{"formula": "Ni", "experimental value": "ordered moment = 0.6 μB (fcc, for Ni, 0 K, neutron diffraction)", "xc": "PBE", "DOS within ~0.4 eV of EF [states/eV per atom]": 1.536, "spin polarization ratio near the Fermi energy [%]": -68.98, "highest spin magnetic moment among all atomic sites [μB]": 0.657}
{"formula": "hexagonal Pt₂Si₃", "sg": "P6₃/mmc", "xc": "PBE", "DOS within ~0.2 eV of EF [states/eV per atom]": 0.291}
{"formula": "trigonal AlCu₂GaO₄", "sg": "P3̄m1", "case": "neutral missing copper atom, -1.2% biaxial strain in the (0001) plane, 32-atom supercell", "experimental value": "undoped CuAl0.5Ga0.5O2 (alloy, R-3m): band gap = 2.84 eV (optical absorption)", "xc": "PBE+D3", "computed max. energy gap near EF [eV]": 1.809, "computed HOMO-LUMO energy gap ΔEHL [eV]": 0.000}
{"formula": "monoclinic Al₄CdO₇", "sg": "C2/c", "case": "substitutional mercury impurity at the aluminum site (site 2 of 2), 6.25% Hg substitution", "xc": "r²SCAN", "net spin magnetisation per cell [μB]": 1.001, "highest spin magnetic moment among all atomic sites [μB]": 0.185}
{"formula": "orthorhombic HfN₂Ti₃ (010) surface", "sg": "Amm2", "case": "d_slab = 3.5 Å", "xc": "PBEsol", "vacuum work function [eV]": 3.81}
{"formula": "rhombohedral ClGePSn (112̄0) surface", "sg": "R3m", "case": "d_slab = 3.9 Å", "xc": "PBE", "computed smallest direct gap [eV]": 1.270}
{"formula": "Cu2SeSO8", "sg": "Amm2", "xc": "HSE06+D3(BJ)", "highest spin magnetic moment among all atomic sites [μB]": 0.814}
{"formula": "trigonal Cu₂Ru₄Ta₃Ti₃", "sg": "P3̄m1", "xc": "PBE", "volume per atom [Å3/atom]": 15.2}